PBEsol run on monoclinic HfW2ZrC4 (space group C2/m) finished: formation energy = -0.51 eV/atom
LDA run on ZnI2, isolated sheet finished: effective mass of electrons = 0.35 mₑ
PBEsol run on monoclinic Bi2Ba2O7 (space group C2/m), -3.6% biaxial strain in the (010) plane, other dimensions held finished: calculated minimum direct band gap = 1.326 eV
MVS run on tetragonal Ni6CrAs (space group P4/mmm), on the lattice of CrNi6Sb (remark: doubtful: the cells may be in different spin or electronic states, so their differences needn't come from the stated change) finished: density of states within about 0.2 eV of the Fermi energy = 0.922 states/eV per atom, spin polarization near EF = -7.65 %
PBEsol run on rhombohedral Al2Ga5N5Sb2 (space group R3m) finished: formation energy = -0.46 eV/atom
PBEsol run on hexagonal Ga2FeTi6 (space group P-62m) finished: formation energy = -0.38 eV/atom
LDA run on trigonal Al2Mn2Si (space group P-3m1) finished: density of states within about 0.2 eV of the Fermi energy = 0.729 states/eV per atom, spin polarization near EF = -0.87 %, maximum atom-resolved spin moment = 1.615 Bohr magnetons
r2SCAN run on orthorhombic Ni4PtFe (space group Cmmm) finished: net magnetization = 1.09 μ_B/atom
r2SCAN run on orthorhombic Ta6CN5 (space group Amm2) finished: density of states within about 0.4 eV of the Fermi energy = 0.126 states/eV per atom
HSE06+D3 run on orthorhombic POCl3 (space group Pmn21), at 1.5 GPa finished: first-shell P bond distance (max.) = 1.452 Å, volume change = -16.21 %
GW (G0W0 from r²SCAN) run on Sr2Cu2ZrSe5 (space group C2/m) (remark: doubtful) finished: calculated VBM–CBM gap = 0.53 eV
r²SCAN+D3(BJ)-ATM run on hexagonal AlTi3 (space group P63/mmc), -0.5% biaxial strain in the (11-20) plane finished: volume per atom = 16.2 Å³/atom; vs experiment: unstrained AlTi3 (P63/mmc): volume = 16.72 Å³/atom (300 K, diffraction)
rVV10 run on monoclinic C4H10Se (space group P21), at 3 GPa finished: first-shell Se bond distance (max.) = 1.490 Å, volume change = -15.17 %
ωB97X run on monoclinic MgSiAsP (space group C2), C2 order (remark: doubtful: it includes the strain energy of another functional's geometry) finished: energy relative to the I212121 ordering = 0.504 meV/atom
PBEsol run on trigonal AlIn3N2As2 (space group P3m1) (remark: doubtful: the cell is unstable against strain in DFT) finished: C44 = 22.19 GPa, ν_VRH = 0.393, hardness (Vickers, empirical estimate) = 2.760 GPa
r2SCAN run on Nb2AlC MAX phase (space group P63/mmc) finished: volume per atom = 14.5 Å³/atom